{"compound": "Bi2Te3", "space_group": "R-3m", "system": "-1.5% biaxial strain in the (0001) plane", "method": "HSE06@PBE", "calculated E_g [eV]": 0.60, "experimental value": "unstrained Bi2Te3 (rhombohedral tetradymite, R-3m): band gap = 0.15 eV (spectroscopy)"}
{"compound": "La₂ScFeO₆", "space_group": "R3̄, No. 148", "method": "r²SCAN", "cell volume per atom [Å^3/atom]": 12.7}
{"compound": "PdCd₃", "space_group": "Pm3̄m, No. 221", "method": "GGA-PBEsol", "wavenumber of the lowest-lying optical phonon at the Brillouin zone centre (negative if imaginary) [1/cm]": 97.23}
{"compound": "ordered In₀.₅Ga₀.₅Sb", "space_group": "Cm, No. 8", "method": "GGA-PBEsol", "a-axis lattice constant [Å]": 23.17, "length of lattice vector b [Å]": 4.465, "unit-cell parameter c [Å]": 7.749, "density [g/cm^3]": 5.640, "average nearest-neighbor distance [Å]": 2.694, "conventional unit cell angle β [degrees]": 109.4}
{"compound": "ordered Sn₀.₁Si₀.₉", "space_group": "R3m, No. 160", "system": "keeping the GeSi₉ lattice", "method": "GGA-PBEsol", "average nearest-neighbor distance [Å]": 2.331, "mean bond length between the Sn site and its 4 nearest neighbours [Å]": 2.486}
{"compound": "SnS2", "space_group": "Fd-3m", "method": "TPSS", "remark": "doubtful: it includes the strain energy of another functional's geometry", "enthalpy of formation [eV/atom]": -0.45, "experimental value": "SnS2 (P-3m1): formation enthalpy = -167 kJ/mol (298 K)"}
{"compound": "SnSSe", "system": "free-standing 2D crystal", "method": "PET-OMAD-S (machine-learned potential)", "enthalpy of formation [eV/atom]": -0.37}
{"compound": "zinc-blende AlP", "space_group": "F4̄3m, No. 216", "method": "GW (G₀W₀@PBE)", "calculated E_g [eV]": 2.41, "experimental value": "band gap = 2.45 eV (300 K, indirect absorption edge)"}
{"compound": "In₃As₂Sb", "space_group": "P3m1, No. 156", "method": "GGA-PBE", "wavenumber of the lowest-lying optical phonon at the Brillouin zone centre (negative if imaginary) [1/cm]": 36.24}
{"compound": "BaZrFe4P4", "space_group": "C2/m", "system": "-0.8% biaxial strain in the (100) plane", "method": "GGA-PBE", "N(E) within ~0.2 eV of E_F [states/eV per atom]": 0.653, "strain energy per atom [meV per atom]": 0.873, "⟨σ_∥⟩ (tension positive) [GPa]": -1.049}
{"compound": "ordered In₀.₅Ga₀.₂₅Al₀.₂₅As", "space_group": "Pmm2, No. 25", "method": "CHGNet 0.3.0 (machine-learned potential)", "cell volume per atom [Å^3/atom]": 26.5}
{"compound": "Mg₃Zn₄O₇", "space_group": "Cm, No. 8", "system": "48% unlike-species pairs, Cm ordering", "method": "rigid-ion Morse (force field)", "cell volume per atom [Å^3/atom]": 11.9}